With HSE06 hybrid DFT, we obtain for Si3CGe2 in P-4m2, tetragonal a computed Eg of 0.00 eV.
Calculations on MoCo4Ga3 in P4/mmm, tetragonal with r2SCAN meta-GGA yield a single-crystal elastic constant C33 of 275.6 GPa, a single-crystal elastic constant C44 of 147.1 GPa, a Poisson's ratio νH in the Hill approximation of 0.300, an aggregate compressional wave velocity VP of 6.137 km/s, a transverse wave speed cT in a polycrystalline solid of 3.279 km/s and a Debye characteristic temperature from elastic data of 479.3 K.
With HISS, we obtain for NiSc in Pm-3m, cubic a cell volume per atom of 15.7 Å^3/atom. Experimentally, it has a volume of 15.94 Å³/atom (diffraction).
With TM, we obtain for Fe2Pd8Pt in C2/m, monoclinic a computed Eg of 0.00 eV.
With HSE06 hybrid DFT, we obtain for Hf2TiO5 in Cmc21 (at 8 GPa) a magnetization M of 0.25 μB/atom.
With SevenNet-0 (machine-learned potential), we obtain for Hf9Cd3CN2 in P-3m1, trigonal a single-crystal elastic constant C44 of 80.96 GPa, a Poisson's ratio νH in the Hill approximation of 0.338, an aggregate compressional wave velocity VP of 4.090 km/s, a transverse wave speed cT in a polycrystalline solid of 2.026 km/s and a Debye characteristic temperature from elastic data of 257.2 K.
Calculations on PdPt3Se8 in R-3, rhombohedral (+0.8% biaxial strain in the (0001) plane) with r2SCAN meta-GGA yield an a-axis length of 8.853 Å, a lattice parameter c of 10.57 Å, a density of 9.191 g/cm^3, a mean nearest-neighbour distance of 2.550 Å, a min. Se–1NN distance of 2.538 Å and a longest Se bond length in the first coordination shell of 2.870 Å.
Calculations on ordered Ta0.5Nb0.5Rh3 in P4/mmm, tetragonal (-4.5% biaxial strain in the (001) plane) with r2SCAN meta-GGA yield an a-axis length of 5.224 Å, a lattice parameter c of 4.033 Å, a density of 13.45 g/cm^3, a mean nearest-neighbour distance of 2.612 Å, a min. Rh–1NN distance of 2.612 Å and a longest Rh bond length in the first coordination shell of 2.735 Å.
Calculations on IrCo4Al5 in P4/mmm, tetragonal with vdW-DF3-opt1 yield a cell volume per atom of 11.7 Å^3/atom.
Calculations on C30H18 in C2/c, monoclinic with HSE06+D3 yield an a-axis length of 22.53 Å, a b lattice parameter of 5.326 Å, a lattice parameter c of 16.75 Å, a density of 1.267 g/cm^3, a mean nearest-neighbour distance of 1.148 Å and an angle between the a and c axes of the conventional cell of 99.12 degrees. Experiment gives it a = 22.866, b = 5.357, c = 16.93 Å (296 K, X-ray diffraction, on the paper's own axes).
With r2SCAN+D3(BJ), we obtain for TiAs4 in Cmmm, orthorhombic a bulk modulus of 88 GPa.
With DFT (PBEsol), we obtain for In3Ga5N5As3 in Pmm2 (remark: doubtful) a real refractive index (193 nm) of 1.845.
With r2SCAN+D3(BJ), we obtain for C14H18Ag2Cl4P2 in C2/m, monoclinic a density of 2.052 g/cm^3, a mean nearest-neighbour distance of 1.334 Å, an a-axis length of 18.77 Å, a b lattice parameter of 6.657 Å, a lattice parameter c of 8.305 Å and an angle between the a and c axes of the conventional cell of 109.1 degrees.
Calculations on Mn3Fe3Co2Ni2 in P4mm, tetragonal (-0.75% biaxial strain in the (001) plane) with MEAM (force field) yield an energy relative to the unstrained structure of 0.809 meV atom⁻¹ and an average in-plane stress (σxx + σyy)/2 (tensile > 0) of -1.499 GPa.
Calculations on Ba2Mg2PBiO in Cm with SevenNet-0 (machine-learned potential) yield a lowest zone-center optical phonon frequency (negative if imaginary) of 35.59 cm-1.
Calculations on ZrTiO4 in P21 with r2SCAN meta-GGA yield an a-axis length of 4.876 Å, a b lattice parameter of 4.977 Å, a lattice parameter c of 5.130 Å, a density of 5.418 g/cm^3, a mean nearest-neighbour distance of 1.968 Å and an angle between the a and c axes of the conventional cell of 90.07 degrees. When ZrTiO4 (orthorhombic, Pbcn) is measured, the density is 5.15 g/cm³ (theoretical density from unit cell).
Calculations on CaCoF5 in C2/m, monoclinic (-2% biaxial strain in the (001) plane) with HSE06 hybrid DFT yield a computed minimum direct band gap of 4.501 eV, a maximum atom-resolved spin moment of 3.298 Bohr magnetons, an energy relative to the unstrained structure of 9.425 meV atom⁻¹ and an average in-plane stress (σxx + σyy)/2 (tensile > 0) of -4.930 GPa.
Calculations on ordered SrAuAs0.5Sb0.5 in P3m1, trigonal (on the lattice of Ca2Au2AsSb) with DFT (PBEsol) yield a mean nearest-neighbour distance of 2.794 Å and an average Sr-site bond length (14 nearest neighbors) of 3.330 Å.
With HSE06 hybrid DFT, we obtain for HgAsSb in P4/nmm, tetragonal a computed Eg of 0.00 eV.
Calculations on Cd2SnO4 in C2/m, monoclinic with r2SCAN meta-GGA yield a me* of 0.19 m_0. Measurements on Cd2SnO4 (Fd-3m) find an electron mass of 0.22 m_e (film, method of four coefficients).
With DFT (PBEsol), we obtain for Ni2CuGa in P4/mmm, tetragonal a lowest zone-center optical phonon frequency (negative if imaginary) of 158.7 cm-1.
Calculations on Li2ZnGeS4 in Pmn21, orthorhombic with CAM-B3LYP yield a computed Eg of 6.33 eV. Experiment gives Li2ZnGeS4 (α, orthorhombic) a band gap of 4.07 eV.
Calculations on V2WSi6 in C222 (+1% uniaxial strain along [001]) with r2SCAN meta-GGA yield a cell volume per atom of 12.9 Å^3/atom.
With r2SCAN meta-GGA, we obtain for Pd7Ni in Fm-3m, cubic (spins ferromagnetic) (remark: doubtful) a magnetization M of 0.42 μB/atom.